Computed values

Q: What does N12 give for Mg2CdZnO4 in R-3m, No. 166 (pressurized to 10 GPa)?
A: The volume is 10 Å³ per atom.

Q: What does MS-PBEl give for full-Heusler TiFe2Ge?
A: The volume is 12 Å³ per atom.

Task: estimate the r²SCAN result for TaVAl in Imma, No. 74.
Answer: volume 15 Å³ per atom

Q: What does HSE give for GaB2 in P6/mmm?
A: The volume is 9 Å³ per atom.

Q: What does TM give for PbZn3S4 in P-43m, No. 215?
A: The volume is 23 Å³ per atom.

Q: What does HSE06+D3(BJ) give for ordered Zr1.5Ti1.5Te2 in Amm2, No. 38 (ε_[100] = -1%, uniaxial)?
A: The volume is 21 Å³ per atom.

Q: What does MACE-MPA-0 (machine-learned potential) give for NaLa2CsTe4 in P2/m, No. 10?
A: The volume is 41 Å³ per atom.

Task: estimate the GGA-PBEsol result for Zr2TiAu in P4/mmm, No. 123.
Answer: volume 19 Å³ per atom

Q: What does SevenNet-l3i5 (machine-learned potential) give for CaCd4Se4Te in Cm?
A: The volume is 25 Å³ per atom.

Q: What does GGA-PBEsol give for ordered Al0.75In0.25Se in Pm-3m, No. 221 (ε_[110] = -0.8%, uniaxial)?
A: The volume is 21 Å³ per atom.

Task: estimate the r2SCANh+SOC result for In4P2AsSb in P3m1, No. 156 (ε_biax = -3% in the (0001) plane).
Answer: volume 27 Å³ per atom

Task: estimate the HSEsol+SOC result for CaN6 in P2_1/m, No. 11.
Answer: volume 13 Å³ per atom

In experiments on AgBr (Fm-3m), the volume is 24.07 Å³/atom (diffraction).
Task: estimate the PET-MAD-S 1.6 (machine-learned potential) result for AgBr in P4_2/mnm, No. 136 (remark: doubtful: it relaxed to a cell whose proportions differ from the given one's by over 8%).
Answer: volume 30 Å³ per atom

When unstrained ZrO (Fm-3m) is measured, the volume is 12.33 Å³/atom (diffraction).
Task: estimate the LAK result for hexagonal ZrO in P-62m (-0.8% uniaxial strain along [1-100]).
Answer: volume 13 Å³ per atom

Q: What does LDA give for In2Ga2AlSb5 in Imm2, No. 44?
A: The volume is 30 Å³ per atom.

Task: estimate the MS-PBEl result for SrCaIr2Si2 in P4mm, No. 99.
Answer: volume 22 Å³ per atom

Task: estimate the r²SCAN result for ZrNi2B2 in I4/mmm, No. 139.
Answer: volume 10 Å³ per atom

Q: What does MS2 give for CaLiScIn in F-43m, No. 216?
A: The volume is 25 Å³ per atom.

Q: What does B3PW91 give for MgHg3Te4 in P3m1?
A: The volume is 35 Å³ per atom.

Q: What does GGA-PBEsol give for PbZn4Te2Se3 in Cm, No. 8?
A: The volume is 27 Å³ per atom.

Task: estimate the vdW-DF-C09 result for TaIrTiAl in F-43m (remark: not the ground state).
Answer: volume 16 Å³ per atom

Q: What does MACE-MPA-0+D3(BJ) (machine-learned potential) give for NaIrTe2 in P6_3/mmc, No. 194?
A: The volume is 25 Å³ per atom.

Task: estimate the optB88-vdW result for LiPbBr3 in P2_1/m, No. 11.
Answer: volume 32 Å³ per atom

As measured, W2B (I4/mcm) has a volume of 12.26 Å³/atom (diffraction).
Task: estimate the HSE result for W2B in I4/mcm, No. 140.
Answer: volume 12 Å³ per atom

Q: What does AM05 give for Li3NbSeTe3 in R3m, No. 160?
A: The volume is 26 Å³ per atom.

Task: estimate the vdW-DF3-opt2 result for CaAg2Sn in P4/mmm, No. 123.
Answer: volume 22 Å³ per atom

Q: What does MS0 give for Li2PbGeSe2S2 in Fmm2, No. 42?
A: The volume is 22 Å³ per atom.

Experiment gives unstrained GeO2 (P42/mnm) a volume of 9.21 Å³/atom (diffraction).
Q: What does GGA-PBEsol give for rutile GeO2 in P4_2/mnm, No. 136 (ε_[110] = +0.8%, uniaxial)?
A: The volume is 9 Å³ per atom.

Task: estimate the LDA result for Cs2Ag2SeTe in P-6m2, No. 187.
Answer: volume 32 Å³ per atom

When unstrained HgTe (F-43m) is measured, the volume is 33.85 Å³/atom (diffraction).
Q: What does HSE give for HgTe in F-43m, No. 216 (ε_biax = -4.5% in the (001) plane)?
A: The volume is 34 Å³ per atom.

Q: What does r²SCAN give for Mg3V2O8 in Cmce, No. 64 (ε_biax = +1.5% in the (100) plane)?
A: The volume is 11 Å³ per atom.

As measured, unstrained MoIr (Pmma) has a volume of 14.64 Å³/atom (diffraction).
Q: What does GGA-PBEsol give for B19 MoIr (ε_biax = -1% in the (001) plane)?
A: The volume is 14 Å³ per atom.